First-principles data

## tetragonal PbTiO3 (P4mm)
vdW-DF2 results
remark: it relaxed far from the starting structure
formation energy from the elements: -2.63 eV atom⁻¹
measured: formation enthalpy -1194 kJ/mol, or -2.476 eV/atom (298 K, Kubaschewski's thermochemical tables)

## AgPd(IO3)3 (P-1)
SCAN results
formation energy from the elements: -0.37 eV atom⁻¹

## FeB-type thorium monosilicide, at the r2SCAN geometry
RPA results
formation energy from the elements: -0.73 eV atom⁻¹
measured: formation enthalpy -126 kJ/mol (298 K)

## Heusler AlZrPd2
r2SCAN results
formation energy from the elements: -0.82 eV atom⁻¹